DFT results

trigonal Li2ZrF6 (+1% biaxial strain in the (0001) plane, other dimensions held) was studied in LDA (remark: doubtful), where its harmonic mean of the directional hole effective masses equals 2.132 mₑ.
Within PBE, a sheet of VHfS2Se2 (+1% biaxial strain in its plane) (remark: doubtful) is found to have a density of states within about 0.2 eV of the Fermi energy of 0.499 states/eV per atom, a highest spin moment of any atom of 1.177 Bohr magnetons, a ΔE vs. the undeformed cell of 1.607 meV per atom and a mean in-plane stress (σ_xx + σ_yy)/2 (negative in compression) of 0.752 N/m.
Within PBEsol, ordered Sn0.5Si0.5O2 (P21/c, no. 14) (at 4 GPa) is found to have a longest Sn–neighbour distance in the first coordination sphere of 2.085 Å and a volume change of -1.748 %.
Within PBE+D3(BJ), Ge2CO2 (I-4m2, no. 119) is found to have a m_e* of 0.27 mₑ.
RuCo2Ni (P-6m2, no. 187) was studied in PBEsol, where its density of states within about 0.2 eV of the Fermi energy equals 1.195 states/eV per atom, its mean carrier speed at the Fermi energy equals 2.873 10⁵ m/s, its near-E_F spin polarization equals -35.19 %, its highest spin moment of any atom equals 1.298 Bohr magnetons, its free-carrier plasma energy averaged over all directions equals 5.613 eV and its in-plane Drude plasma frequency equals 5.848 eV.
CsH2SbO4 (P21, no. 4) (-1.5% biaxial strain in the (001) plane) was studied in PBE, where its atomic volume equals 18.3 A^3/atom.
EuPd2 (Fd-3m) was studied in PBE, where its magnetic moment per atom equals 2.33 μB per atom. Experiment gives it a net moment of 2.33 μB/atom (by magnetisation measurements, on a single crystal).
MgMnS2 (P-4m2, no. 115) was studied in SevenNet-0+D3(BJ) (machine-learned potential), where its bulk modulus B_0 equals 59 GPa.
FeNbO4 (F222, no. 22) was studied in PBEsol, where its theoretical VBM–CBM gap equals 0.76 eV. Experimentally, FeNbO4 (phase not stated) has an optical gap of 2.05 eV (indirect, photoelectrolysis quantum efficiency).
A sheet of VSeTe (+3% uniaxial strain along a shortest lattice vector) was studied in PBE, where its lattice parameter along the a axis equals 3.573 Å, its lattice constant b equals 5.941 Å, its mean nearest-neighbour distance equals 2.577 Å, its vertical height h between the lowest and highest atoms equals 3.512 Å, its minimum first-shell distance around V equals 2.497 Å and its longest V–neighbour distance in the first coordination sphere equals 2.719 Å.
Within LDA, AuAlS2 (P4/mmm, no. 123) (-0.5% biaxial strain in the (010) plane) is found to have a theoretical VBM–CBM gap of 0.00 eV.
Hf5CO4 (R-3m, no. 166) was studied in PBE, where its density of states within about 0.2 eV of the Fermi energy equals 0.367 states/eV per atom.
Within PBE, a sheet of GeTe is found to have a conduction band minimum below the vacuum level of 3.37 eV.
InGaNSb (R3m) (-2.4% uniaxial strain along [0001]) was studied in PBEsol (remark: doubtful), where its mean carrier speed at the Fermi energy equals 4.185 10⁵ m/s and its ΔE vs. the undeformed cell equals 3.942 meV per atom.
Within rigid-ion Morse (force field), MgCo3O4 (P2/m, no. 10) (-2.4% uniaxial strain along [010]) (remark: doubtful) is found to have an atomic volume of 9.4 A^3/atom.
Within SevenNet-0 (machine-learned potential), B4AlNAs4 (R3m) is found to have an atomic volume of 13.4 A^3/atom.
Within SevenNet-0 (machine-learned potential), TiVP2 (Imm2, no. 44) (+2.4% biaxial strain in the (010) plane) is found to have a ΔE vs. the undeformed cell of 8.754 meV per atom and a mean in-plane normal stress in the tension-positive convention of 3.966 GPa.
Within PBE, InBi (P4/nmm, no. 129) (+2.4% uniaxial strain along [001]) is found to have a lattice parameter along the a axis of 4.928 Å, a lattice constant c of 5.209 Å, a calculated density of 8.500 g/cm^3, a mean nearest-neighbour distance of 3.156 Å, a minimum first-shell distance around Bi of 3.156 Å and a longest Bi–neighbour distance in the first coordination sphere of 3.156 Å. In the lab, unstrained InBi (PH4I type (B10), P4/nmm) shows a = 5, c = 4.77 Å.
rock salt ScN (+1.2% uniaxial strain along [110]) was studied in PET-MAD-S 1.6 (machine-learned potential) (remark: without LO-TO splitting), where its highest phonon wavenumber at q = 0 (without LO–TO splitting) equals 372 cm-1. Measurements on ScN (Fm-3m) find a highest zone-centre phonon of 340.7 cm⁻¹ (film, spectroscopic ellipsometry).
Within PBE, PbAl2ZrO6 (P4/mmm, no. 123) (at 8 GPa) is found to have an atomic volume of 10.1 A^3/atom.
Within MACE-MPA-0 (machine-learned potential), ordered Sn0.5Ge0.5TiO4 (Pmmm, no. 47) (+1.6% uniaxial strain along [001]) is found to have a ΔE vs. the undeformed cell of 2.939 meV per atom and a uniaxial stress σ (positive in tension) of 5.264 GPa.
CoCuSn2 (P-6m2) was studied in PBE, where its density of states within about 0.2 eV of the Fermi energy equals 0.773 states/eV per atom.
Within PET-OMat-S (machine-learned potential), NbMo3S4Se4 (Pm, no. 6) (remark: doubtful: it includes the strain energy of another functional's geometry) is found to have a ΔE_f of -0.80 eV/atom.
Within LDA, α-Sn (Fd-3m) (at 4 GPa) is found to have a theoretical VBM–CBM gap of 0.00 eV. As measured, Sn (α, Fd-3m) at ambient pressure has a band gap of 0.0 eV (300 K).